Lattice constant c: calculated and measured

CdMoTeO6 (P-421m): calculated: DFT-r2SCAN 9.128 Å; DFT (LDA) 8.754 Å; AM05 9.249 Å; vdW-DF-cx 8.998 Å; DFT-HSE06 9.353 Å; revTPSS 9.101 Å; PBE0 9.355 Å; DFT-PBE 9.467 Å | experiment: 9.066 Å (293 K, diffraction); 9.059 Å (powder X-ray diffraction)
Pt3Si (I4/mcm): calculated: DFT-r2SCAN 7.818 Å | experiment: 7.86 Å (U3Si type)
α-CeC2: calculated: DFT-r2SCAN 6.394 Å; optB88-vdW 6.334 Å; OFR2 6.274 Å; revPBE 6.341 Å; PBE0 6.469 Å; DFT-PBEsol 6.252 Å; optB86b-vdW 6.304 Å; DFT-PBE 6.314 Å | experiment: 6.488 Å (diffraction); 6.473 Å (tetragonal)
BiI3 (P-31m): calculated: PBE+D3(BJ) 6.926 Å | experiment: 6.9 Å (bimolecular hexagonal cell, electron diffraction)
alpha-Mg: calculated: DFT (LDA) 5.087 Å; DFT-PBEsol 5.144 Å; r²SCAN+D3 5.111 Å; optB86b-vdW 5.212 Å; PBE0 5.13 Å; DFT-r2SCAN 5.141 Å; revPBE 5.236 Å; DFT-HSE06 5.113 Å | experiment: 5.211 Å (hcp, powder, 300 K, X-ray diffraction); 5.21 Å (cph); 5.21 Å (298 K); 5.211 Å (hcp, 298 K)
Cu2Al3 (P-3m1): calculated: DFT-PBEsol 4.984 Å; DFT-r2SCAN 4.991 Å; DFT-PBE 5.045 Å | experiment: 5.094 Å (τ3)
GdBi2O4I (P4/mmm): calculated: DFT-PBEsol 9.508 Å | experiment: 9.578 Å (diffraction)
paraelectric LiNbO3 (R-3c): calculated: DFT-PBEsol 13.64 Å; DFT-r2SCAN 13.68 Å; DFT (LDA) 13.56 Å; DFT-HSE06 13.64 Å; DFT-PBE 13.79 Å | experiment: 13.499 Å (diffraction)
CeAuGe (P63mc): calculated: DFT-PBEsol 7.78 Å | experiment: 7.91 Å (polycrystal, powder X-ray diffraction)
VPO5 (P4/n): calculated: DFT-PBEsol 4.388 Å | experiment: 4.42 Å (single crystal, single-crystal diffraction); 4.11 Å (α); 4.434 Å
CsAgCl3 (I4/mmm): calculated: DFT-r2SCAN 10.55 Å | experiment: 10.824 Å (diffraction)
Y2GeI2 (R-3m): calculated: PBE+D3(BJ) 31.32 Å | experiment: 31.48 Å (3-layer polytype)
α-TiCu4: calculated: DFT-r2SCAN 3.658 Å; DFT-PBEsol 3.649 Å | experiment: 3.62 Å (α, D1a, MoNi4 type)
1T-PtS2 (P-3m1): calculated: vdW-DF3-opt2 4.848 Å; DFT (LDA) 4.523 Å; revPBE+D3 4.447 Å; vdW-DF-cx 4.751 Å; BEEF-vdW 5.862 Å; DFT-PBEsol 4.768 Å; HSE06+D3 5.12 Å; PBE+D3 4.662 Å | experiment: 5.019 Å (CdI2 type); 5.03 Å (CdI2 type (C6)); 5.029 Å (CdI2 type); 5.039 Å (Cd(OH)2 type, 293 K, X-ray powder diffraction)
UOS (P4/nmm): calculated: DFT-PBEsol 6.619 Å | experiment: 6.68 Å (PbFCl type); 6.694 Å (PbFCl type); 6.685 Å
Rb2Sn2O3 (R-3m): calculated: DFT (LDA) 14.49 Å; DFT-PBEsol 14.87 Å; DFT-PBE 15.34 Å; DFT-r2SCAN 15.11 Å | experiment: 15.101 Å (diffraction)